Simulation summary

## Hg2Mg2S3Se [Pmm2]
HISS+SOC results
computed minimum direct band gap: 2.181 eV
orientationally averaged effective hole mass (harmonic average): 0.463 mₑ

## rhombohedral Ca₂LaO₆Ta [R3̄, rhombohedral], at p = 20 GPa
HSE06 results
computed minimum direct band gap: 5.548 eV

## tetragonal Ge₅Si₃ [P4̄m2, tetragonal]
HSE06 results
computed minimum direct band gap: 1.032 eV

## trigonal Al₃Ga₂InN₆ [P3m1, trigonal]
r2SCAN results
computed minimum direct band gap: 1.759 eV

## rhombohedral Cd₅STe₄ [R3m, rhombohedral], fixed Hg₅STe₄ cell
HSE03+SOC results
computed minimum direct band gap: 0.651 eV

## rhombohedral tricalcium silicate [R3m, rhombohedral], under uniaxial strain of +1% in the [0001] direction
M06-2X results
computed minimum direct band gap: 7.092 eV

## Sr5Se4Te [Immm], +2.4% uniaxial strain along [001]
GLLB-SC results
computed minimum direct band gap: 3.969 eV

## rhombohedral CaGa₂O₇Sb₂ [R32, rhombohedral]
HSE06 results
computed minimum direct band gap: 4.579 eV

## Zn2WMoN4 [P-6m2]
r2SCAN-L results
computed minimum direct band gap: 1.590 eV

## orthorhombic AlAs₄Ga₂In [Pmm2, orthorhombic], (001) in-plane biaxial strain of -0.8%
r2SCANh results
computed minimum direct band gap: 1.399 eV

## Ga4AlSb2As3 [R3m]
B3LYP results
computed minimum direct band gap: 0.430 eV

## LaInO3 [P63/mmc], -3% uniaxial strain along [11-20]
DD-PBE0 results
computed minimum direct band gap: 4.590 eV

## rhombohedral F₆HgLi₂Mg [R3, rhombohedral], under uniaxial strain of +2% in the [0001] direction
HSE06 results
computed minimum direct band gap: 5.106 eV

## cubic Mg₆O₈Pb [Fm3̄m, cubic]
HSE06 results
computed minimum direct band gap: 3.827 eV

## delafossite ScCuO2 [R-3m], -2.4% uniaxial strain along [1-100], other dimensions held
r2SCAN results
computed minimum direct band gap: 2.435 eV
measured: unstrained ScCuO2 (3-layer polytype, R-3m): optical gap 3.88 eV (powder, UV-vis absorption spectra)

## Cu2CdGeS2Se2 [C2]
HSE06 results
computed minimum direct band gap: 1.231 eV